First-principles data

[HISS] CoFeCaC2 (#119): mean atomic volume = 11 Å3/atom
[DFT-r2SCAN] ZrNaPO5 (#15): mean atomic volume = 13 Å3/atom
[DFT (LDA)] MoNbHfS6 (#146) (remark: not the ground state; doubtful): mean atomic volume = 18 Å3/atom
[HSE06+D3(BJ)] C4H4Br2HgN2 (#15): mean atomic volume = 14 Å3/atom; vs experiment: volume = 14.99 Å³/atom (293 K, diffraction)
[r2SCAN+rVV10] Hf2SiPTe2 (#115): mean atomic volume = 22 Å3/atom
[CHGNet 0.3.0 (machine-learned potential)] ordered PbS0.75Te0.25 (#12), uniaxial strain ε = +1.5% along [100]: mean atomic volume = 29 Å3/atom
[PET-OMAD-S (machine-learned potential)] HfLi4S4 (#121): mean atomic volume = 21 Å3/atom
[SevenNet-l3i5 (machine-learned potential)] ZnGeH6 (R-3): mean atomic volume = 10 Å3/atom
[DFT (LDA)] PbSe3 (#11): mean atomic volume = 27 Å3/atom
[MACE-MPA-0 (machine-learned potential)] Ba2AsTaO6 (#225): mean atomic volume = 15 Å3/atom
[DFT-PBEsol] ordered In0.2Al0.8P0.2Sb0.8 (#82), at 1.5 GPa: mean atomic volume = 27 Å3/atom
[DFT-r2SCAN] Fe (R-3m): mean atomic volume = 10 Å3/atom; vs experiment: Fe (Im-3m): volume = 11.73 Å³/atom (diffraction)